Calculated properties

1. TiNbSi4 in Amm2, (010) surface, 7.0 Å film: SevenNet-0 (machine-learned potential) surface formation energy 1.59 J/m²
2. trigonal Si2CGe in P3m1: GGA-PBE (remark: doubtful: it includes the strain energy of another functional's geometry) formation energy 0.36 eV per atom
3. zincite (ZnO), (10-10) surface, 8.4 Å film: PBE+D3 electron affinity (EA) 4.68 eV; vs experimental value: electron affinity = 4.6 eV (single crystal, (10-10) face, sputtered and annealed, extrapolated to time zero after annealing, ARUPS)
4. orthorhombic AlGa2BN4 in Amm2: GGA-PBEsol (remark: doubtful: the cell and its end members may not have kept one structure) AlB3N4–AlGa3N4 mixing energy (Amm2 endmembers as reference) 131.5 meV/atom
5. rhombohedral Ti2AlGaO6 in R3: GGA-PBEsol cell volume per atom 9.8 A^3/atom
6. monoclinic GaNbS2Se2 in Pm, atomically thin sheet, 1 layer: r2SCAN+rVV10 (remark: doubtful: it includes the strain energy of another functional's geometry) formation energy -0.69 eV per atom
7. tetragonal Ti2NbN3 (001) surface in I4/mmm, 6.4 Å film: GGA-PBEsol D(E) averaged from about 0.2 eV below to about 0.2 eV above EF 0.350 states/eV per atom
8. Pt2Ni3Cu, (001)-oriented slab, about 12 Å thick ({101} on the underlying tetragonal axes), with Pd for the outermost Ni: GGA-PBE (remark: doubtful) computed band gap Eg 0.00 eV
9. orthorhombic SnHfS3 (010) surface in Pnma, 3.7 Å film: HSE VBM depth below vacuum 6.75 eV
10. Tl3Ga3Se5Te in Cm: revPBE+D3(BJ) (remark: doubtful: it includes the strain energy of another functional's geometry) formation energy -0.29 eV per atom
11. monoclinic Au5CuSn6 in C2/m: GGA-PBEsol unit-cell edge length a 13.18 Å, unit cell dimension b 4.324 Å, lattice parameter c 9.196 Å
12. L11 NiCu (11-20) surface, 8.6 Å film: RPBE (remark: doubtful) WF 4.00 eV
13. MgO in Fm-3m, (110) surface, 14.9 Å film: r²SCAN mean nearest-neighbour distance 2.057 Å, film thickness t from the outermost nuclear positions 13.28 Å, closest atom–atom distance 1.999 Å
14. rhombohedral CdP2SnS6 in R-3, atomically thin sheet, 2 layers: LDA VBM depth below vacuum 5.69 eV
15. MoSi2 in Fmmm: AM05 D(E) averaged from about 0.4 eV below to about 0.4 eV above EF 0.126 states/eV per atom
16. trigonal W2Mo2S5Se3 in P3m1, neutral missing W atom (next to 6 S), 48-atom cell: optB86b-vdW computed electronic gap between occupied and empty levels 0.000 eV
17. CsH2PO4 in P21/m: GGA-PBE unit-cell edge length a 4.975 Å, unit cell dimension b 6.463 Å, lattice parameter c 8.015 Å; vs experimental value: a = 7.899, b = 6.325, c = 4.89 Å (200 K, experimental value quoted from Frazer et al., on the paper's own axes)
18. rhombohedral Ag4Al (10-11) surface in R-3m, 5.0 Å film: GGA-PBEsol surface formation energy 1.07 J/m²
19. trigonal GeSiCSn (11-20) surface in P3m1, 5.6 Å film: AM05 D(E) averaged from about 0.2 eV below to about 0.2 eV above EF 0.348 states/eV per atom
20. LuN in Fm-3m: HSE computed Eg (direct) 1.796 eV; vs experimental value: smallest direct gap = 1.55 eV (optical absorption edge)
21. trigonal CoPdNi (11-20) surface in P3m1, 6.5 Å film: r²SCAN net magnetic moment μ 1.05 Bohr magnetons per atom
22. In2AlAs3 in I-4m2, (100) surface, 6.4 Å film: HSE06@PBE electron affinity (EA) 4.42 eV
23. cubic PbTe (110) surface in Fm-3m, 9.0 Å film: PET-OMat-S (machine-learned potential) surface formation energy 0.19 J/m²
24. HfWTi2O8 in Pm, Sc substituting for Ti (site 1 of 2), 1 in 8: GGA-PBEsol unit-cell edge length a 6.320 Å, unit cell dimension b 3.951 Å, lattice parameter c 8.569 Å, ⟨d⟩ from the doped site to its 5 NNs 2.071 Å, lattice volume change on a per-atom basis 3.081 %